{"formula": "Li4CdN2", "sg": "C2/m", "case": "+2.4% biaxial strain in the (0001) plane, other dimensions held", "xc": "PBEsol", "onset of strong absorption (10 per μm) [eV]": 1.977, "reflectance at 589 nm [%]": 32.37, "refractive index at 589 nm": 3.486, "refractive index at 193 nm": 1.451, "extinction coefficient at 193 nm": 1.238}
{"formula": "Al2GeS", "sg": "I-42d, no. 122", "case": "under 2 GPa pressure", "xc": "TASK", "onset of strong absorption (10 per μm) [eV]": 3.173, "reflectance at 589 nm [%]": 24.63, "refractive index at 589 nm": 2.970, "extinction coefficient at 589 nm": 0.000, "refractive index at 193 nm": 1.955, "extinction coefficient at 193 nm": 2.248}
{"formula": "NaLiRaSnSe4", "sg": "I-4", "case": "-2.4% biaxial strain in the (001) plane, other dimensions held", "xc": "PBEsol", "onset of strong absorption (10 per μm) [eV]": 2.514, "reflectance at 589 nm [%]": 26.32, "refractive index at 589 nm": 3.107, "extinction coefficient at 589 nm": 0.035, "refractive index at 193 nm": 1.850, "extinction coefficient at 193 nm": 2.023}
{"formula": "CaLaBiZrO6", "sg": "R3", "case": "on the lattice of SrLaBiZrO6", "xc": "HSE06", "onset of strong absorption (10 per μm) [eV]": 5.284, "reflectance at 589 nm [%]": 11.45, "refractive index at 589 nm": 2.023, "extinction coefficient at 589 nm": 0.000, "refractive index at 193 nm": 2.716, "extinction coefficient at 193 nm": 0.605}
{"formula": "tantalum cobalt silicide (TaCoSi)", "sg": "F-43m, no. 216", "xc": "HSE12", "onset of strong absorption (10 per μm) [eV]": 2.627, "reflectance at 589 nm [%]": 41.93, "refractive index at 589 nm": 4.675, "extinction coefficient at 589 nm": 0.000, "refractive index at 193 nm": 2.149, "extinction coefficient at 193 nm": 2.682}
{"formula": "rubidium potassium yttrium fluoride (Rb2KYF6)", "sg": "Fm-3m, no. 225", "xc": "r2SCAN", "onset of strong absorption (10 per μm) [eV]": 8.599, "reflectance at 589 nm [%]": 3.144, "refractive index at 589 nm": 1.431, "extinction coefficient at 589 nm": 0.000, "refractive index at 193 nm": 1.543, "extinction coefficient at 193 nm": 0.000}
{"formula": "magnesium zirconium oxide (MgZrO3)", "sg": "Amm2, no. 38", "xc": "M05-2X", "onset of strong absorption (10 per μm) [eV]": 8.013, "reflectance at 589 nm [%]": 7.472, "refractive index at 589 nm": 1.752, "extinction coefficient at 589 nm": 0.000, "refractive index at 193 nm": 1.969, "extinction coefficient at 193 nm": 0.000}
{"formula": "Fr2TeCl6", "sg": "Fm-3m, no. 225", "xc": "HSE06", "onset of strong absorption (10 per μm) [eV]": 3.797, "reflectance at 589 nm [%]": 10.13, "refractive index at 589 nm": 1.934, "extinction coefficient at 589 nm": 0.000, "refractive index at 193 nm": 2.059, "extinction coefficient at 193 nm": 1.421}
{"formula": "MgTa2O6", "sg": "C2/m", "case": "on the lattice of MgV2O6", "xc": "HSE06", "onset of strong absorption (10 per μm) [eV]": 6.424, "reflectance at 589 nm [%]": 9.966, "refractive index at 589 nm": 1.923, "extinction coefficient at 589 nm": 0.000, "refractive index at 193 nm": 2.588, "extinction coefficient at 193 nm": 0.147, "experiment": "unstrained MgTa2O6 (P42/mnm): refractive index 2.07 (in the basal plane, direct focusing in a polarizing microscope)"}
{"formula": "calcium tin oxide (CaSnO2)", "sg": "Pmmn, no. 59", "xc": "sX-LDA", "onset of strong absorption (10 per μm) [eV]": 1.046, "reflectance at 589 nm [%]": 7.612, "refractive index at 589 nm": 1.681, "extinction coefficient at 589 nm": 0.301, "refractive index at 193 nm": 1.973, "extinction coefficient at 193 nm": 1.337}
{"formula": "C2H3AgClN", "sg": "P21/m", "xc": "rev-vdW-DF2", "onset of strong absorption (10 per μm) [eV]": 3.627, "reflectance at 589 nm [%]": 11.09, "refractive index at 589 nm": 1.999, "extinction coefficient at 589 nm": 0.000, "refractive index at 193 nm": 2.009, "extinction coefficient at 193 nm": 0.598}
{"formula": "CsLiO8BrCl", "sg": "R3m", "xc": "GW (G0W0@PBEsol)", "onset of strong absorption (10 per μm) [eV]": 8.352, "reflectance at 589 nm [%]": 4.865, "refractive index at 589 nm": 1.566, "extinction coefficient at 589 nm": 0.000, "refractive index at 193 nm": 1.686, "extinction coefficient at 193 nm": 0.000}
{"formula": "rubidium lithium rhodium fluoride (Rb2LiRhF6)", "sg": "Fm-3m, no. 225", "xc": "r2SCAN", "onset of strong absorption (10 per μm) [eV]": 5.542, "reflectance at 589 nm [%]": 6.163, "refractive index at 589 nm": 1.661, "extinction coefficient at 589 nm": 0.000, "refractive index at 193 nm": 2.048, "extinction coefficient at 193 nm": 0.104}
{"formula": "copper niobium oxide (CuNbO3)", "sg": "P2_1/c, no. 14", "case": "+2% equibiaxial strain in (001), other strain components zero", "xc": "HSE12s", "onset of strong absorption (10 per μm) [eV]": 2.525, "reflectance at 589 nm [%]": 24.99, "refractive index at 589 nm": 2.999, "extinction coefficient at 589 nm": 0.001, "refractive index at 193 nm": 2.657, "extinction coefficient at 193 nm": 1.162}
{"formula": "bismuth fluoride (BiF3)", "sg": "P6_3/mmc, no. 194", "case": "under 7.5 GPa pressure", "xc": "r2SCANh", "onset of strong absorption (10 per μm) [eV]": 6.906, "reflectance at 589 nm [%]": 9.197, "refractive index at 589 nm": 1.871, "extinction coefficient at 589 nm": 0.000, "refractive index at 193 nm": 2.457, "extinction coefficient at 193 nm": 0.000, "experiment": "BiF3 (cubic, Fm-3m) at ambient pressure: refractive index 1.74 (at 589 nm)"}
{"formula": "intermetallic LiNbCoAl", "sg": "F-43m, no. 216", "case": "-1.6% axial strain in the [110] direction", "xc": "PBEsol", "onset of strong absorption (10 per μm) [eV]": 1.231, "reflectance at 589 nm [%]": 67.57, "refractive index at 589 nm": 5.361, "extinction coefficient at 589 nm": 5.066, "refractive index at 193 nm": 1.692, "extinction coefficient at 193 nm": 2.523}
{"formula": "Mg4SSe2Te", "sg": "Fmm2, no. 42", "xc": "BLYP", "onset of strong absorption (10 per μm) [eV]": 3.630, "reflectance at 589 nm [%]": 17.54, "refractive index at 589 nm": 2.441, "extinction coefficient at 589 nm": 0.000, "refractive index at 193 nm": 1.989, "extinction coefficient at 193 nm": 1.743}
{"formula": "cadmium iodide (CdI3)", "sg": "C2, no. 5", "case": "biaxial ε∥ = +1.6%, (100) plane", "xc": "mBEEF", "onset of strong absorption (10 per μm) [eV]": 2.594, "reflectance at 589 nm [%]": 18.49, "refractive index at 589 nm": 2.509, "extinction coefficient at 589 nm": 0.000, "refractive index at 193 nm": 2.111, "extinction coefficient at 193 nm": 0.543}
{"formula": "Hf2TeSH2Br2", "sg": "Pm, no. 6", "xc": "DD-RSH-CAM", "onset of strong absorption (10 per μm) [eV]": 2.866, "reflectance at 589 nm [%]": 23.63, "refractive index at 589 nm": 2.892, "extinction coefficient at 589 nm": 0.000, "refractive index at 193 nm": 2.273, "extinction coefficient at 193 nm": 1.865}
{"formula": "rhodium bismuth selenide (RhBiSe)", "sg": "P2_13, no. 198", "case": "under 3 GPa pressure", "xc": "B3PW91", "onset of strong absorption (10 per μm) [eV]": 1.717, "reflectance at 589 nm [%]": 54.02, "refractive index at 589 nm": 6.178, "extinction coefficient at 589 nm": 1.490, "refractive index at 193 nm": 1.185, "extinction coefficient at 193 nm": 2.444}
{"formula": "Mg2Ge5ZnO8", "sg": "P4mm, no. 99", "case": "under 1 GPa pressure", "xc": "B3LYP", "onset of strong absorption (10 per μm) [eV]": 4.218, "reflectance at 589 nm [%]": 15.32, "refractive index at 589 nm": 2.287, "extinction coefficient at 589 nm": 0.000, "refractive index at 193 nm": 2.524, "extinction coefficient at 193 nm": 1.350}
{"formula": "MoPF6", "sg": "R-3, no. 148", "xc": "PBEsol", "onset of strong absorption (10 per μm) [eV]": 3.192, "reflectance at 589 nm [%]": 14.80, "refractive index at 589 nm": 2.178, "extinction coefficient at 589 nm": 0.355, "refractive index at 193 nm": 1.853, "extinction coefficient at 193 nm": 0.170}
{"formula": "Lu4Si3GeO14", "sg": "R-3m, no. 166", "xc": "HSE06", "onset of strong absorption (10 per μm) [eV]": 7.582, "reflectance at 589 nm [%]": 9.396, "refractive index at 589 nm": 1.884, "extinction coefficient at 589 nm": 0.000, "refractive index at 193 nm": 2.153, "extinction coefficient at 193 nm": 0.000}
{"formula": "scheelite-type CaWO4", "case": "+6.75% [110]/[001] shear strain", "xc": "PBEsol", "onset of strong absorption (10 per μm) [eV]": 4.399, "reflectance at 589 nm [%]": 15.15, "refractive index at 589 nm": 2.275, "extinction coefficient at 589 nm": 0.000, "refractive index at 193 nm": 2.244, "extinction coefficient at 193 nm": 0.911, "experiment": "unstrained CaWO4 (tetragonal, I41/a): refractive index 1.92 (anisotropic)"}
{"formula": "strontium calcium bismuth selenide (Sr2Ca2Bi2Se)", "sg": "I4/mmm, no. 139", "case": "under 4 GPa pressure", "xc": "r2SCAN+rVV10", "onset of strong absorption (10 per μm) [eV]": 1.596, "reflectance at 589 nm [%]": 35.96, "refractive index at 589 nm": 3.741, "extinction coefficient at 589 nm": 0.942, "refractive index at 193 nm": 1.185, "extinction coefficient at 193 nm": 1.710}
{"formula": "magnesium zinc cadmium oxide (Mg2ZnCdO4)", "sg": "C2/m, no. 12", "case": "using the Mg2ZnGeO4 cell parameters", "xc": "r2SCAN", "onset of strong absorption (10 per μm) [eV]": 3.826, "reflectance at 589 nm [%]": 11.32, "refractive index at 589 nm": 2.014, "extinction coefficient at 589 nm": 0.000, "refractive index at 193 nm": 2.065, "extinction coefficient at 193 nm": 0.605}
{"formula": "Ba2MgSeO6", "sg": "Fm-3m, no. 225", "xc": "r2SCAN", "onset of strong absorption (10 per μm) [eV]": 6.315, "reflectance at 589 nm [%]": 13.66, "refractive index at 589 nm": 2.163, "extinction coefficient at 589 nm": 0.126, "refractive index at 193 nm": 2.582, "extinction coefficient at 193 nm": 0.272}
{"formula": "barium tin oxide (Ba3SnO4)", "sg": "Amm2, no. 38", "xc": "HSE06", "onset of strong absorption (10 per μm) [eV]": 3.557, "reflectance at 589 nm [%]": 13.26, "refractive index at 589 nm": 2.146, "extinction coefficient at 589 nm": 0.000, "refractive index at 193 nm": 2.000, "extinction coefficient at 193 nm": 0.707}
{"formula": "K2SrPbSi2O7", "sg": "P3, no. 143", "xc": "PBEsol", "onset of strong absorption (10 per μm) [eV]": 3.788, "reflectance at 589 nm [%]": 9.925, "refractive index at 589 nm": 1.920, "extinction coefficient at 589 nm": 0.000, "refractive index at 193 nm": 1.527, "extinction coefficient at 193 nm": 0.481}
{"formula": "zinc aluminum oxide (ZnAl2O4)", "sg": "I4_1/amd, no. 141", "case": "using the ZnV2O4 cell parameters", "xc": "PBEsol", "onset of strong absorption (10 per μm) [eV]": 4.454, "reflectance at 589 nm [%]": 10.24, "refractive index at 589 nm": 1.941, "extinction coefficient at 589 nm": 0.000, "refractive index at 193 nm": 2.168, "extinction coefficient at 193 nm": 0.404, "experiment": "unstrained ZnAl2O4 (gahnite, Fd-3m): refractive index 1.798 (single crystal, at 589 nm, nearly pure natural gemstone)"}
{"formula": "Zr2N2Te", "sg": "Immm, no. 71", "case": "biaxial ε∥ = +1%, (001) plane", "xc": "HSE06", "onset of strong absorption (10 per μm) [eV]": 3.158, "reflectance at 589 nm [%]": 25.77, "refractive index at 589 nm": 3.060, "extinction coefficient at 589 nm": 0.068, "refractive index at 193 nm": 2.032, "extinction coefficient at 193 nm": 1.703}
{"formula": "Cu3NbSe3Te", "sg": "R3m, no. 160", "xc": "r2SCAN", "onset of strong absorption (10 per μm) [eV]": 2.135, "reflectance at 589 nm [%]": 36.48, "refractive index at 589 nm": 4.011, "extinction coefficient at 589 nm": 0.388, "refractive index at 193 nm": 1.892, "extinction coefficient at 193 nm": 1.497}